Computed values

Q: What does DFT-PBEsol give for Li₂NaRbO₂ (Pmn2₁) (under uniaxial strain of +1.2% in the [001] direction)?
A: The largest Na–ligand distance in the first coordination shell is 2.501 Å and the mean transverse normal strain is -0.094 %.

Q: What does DFT-PBEsol give for Al₄N₃P (P3m1)?
A: The elastic stiffness constant C33 is 276.6 GPa and the elastic stiffness constant C44 is 62.86 GPa.

Q: What does HSE06@PBE give for potassium tetrafluorogallate (I4̄m2)?
A: The calculated minimum direct band gap is 7.860 eV.

Q: What does DFT-PBEsol give for NbCr₄N₅ (Immm)?
A: The mass per unit volume is 6.852 g cm⁻³, the average nearest-neighbour interatomic distance is 2.035 Å, the a-axis length is 2.969 Å, the cell length b is 4.162 Å, the c lattice constant is 14.55 Å and the ⟨d⟩ from the Cr site to its 6 NNs is 2.066 Å.

Q: What does DFT-r2SCAN give for Zn₄TeSSe₂ (P3m1) (-2% (0001) biaxial strain)?
A: The cell volume per atom is 22.7 Å³ per atom.

Q: What does DFT-r2SCAN give for Cu3PS4 (Pmn21) (+6.75% shear strain between [100] and [001]) (remark: without LO-TO splitting)?
A: The highest Γ-point phonon frequency is 495 cm⁻¹.
In experiments on unstrained Cu3PS4 (Pmn21), the highest zone-centre phonon is 539 cm⁻¹ (298 K, A' mode, IR and Raman).

Q: What does rVV10 give for Ca2Bi2Te5 (P-3m1)?
A: The near-Fermi-level density of states (DOS, window half-width ≈ 0.2 eV) is 0.721 states/eV per atom.

Task: estimate the DFT-PBEsol result for hexagonal GaInO₃ (P6₃/mmc) (under an applied pressure of 3 GPa).
Answer: static relative permittivity 12.2

Q: What does DFT-r2SCAN give for ordered AgBr₀.₇₅Cl₀.₂₅ (Pm3̄m) (remark: without LO-TO splitting)?
A: The highest Γ-point phonon frequency is 142 cm⁻¹.

Task: estimate the DFT-PBE result for Cd4PTe2Br (Pmm2).
Answer: enthalpy of formation -0.41 eV atom⁻¹

Q: What does revTPSS give for Al₆NbW (P4/mmm)?
A: The cell volume per atom is 15.3 Å³ per atom.

Q: What does DFT-PBEsol give for cubic calcium titanium trioxide (Pm3̄m) (under an applied pressure of 2.5 GPa)?
A: The bulk elastic modulus is 200 GPa.
In experiments on CaTiO3 (orthorhombic perovskite, Pnma), the bulk modulus is 181 GPa (300 K, high-pressure XRD equation of state).